First-principles data

crystal	symmetry	system	method	result	observed
epsilon-Au3In(001)	-	film 15.4 angstroms in thickness	PBEsol	electronic DOS in a window of about ±0.2 eV centered on the Fermi energy 0.294 states/eV per atom	-
dicalcium magnesium disilicate	P-42_1m	-	DD-PBE0	calculated widest gap in the density of states around EF 8.125 eV; calculated E_LUMO − E_HOMO 8.125 eV	optical gap 7.0 eV (roughly, between 10 K and room temperature, from the excitation spectra of Eu²⁺)
Hf3Zr4TiN8	Cm	-	LDA	electronic DOS in a window of about ±0.4 eV centered on the Fermi energy 0.335 states/eV per atom	-
AuCu3	P6_3/mmc	copper-site manganese (MnCu), 1 out of 18	HSE06	DOS spin polarization near EF -2.42 %; total spin moment per cell 4.447 Bohr magnetons; highest spin moment of any atom 4.432 Bohr magnetons	-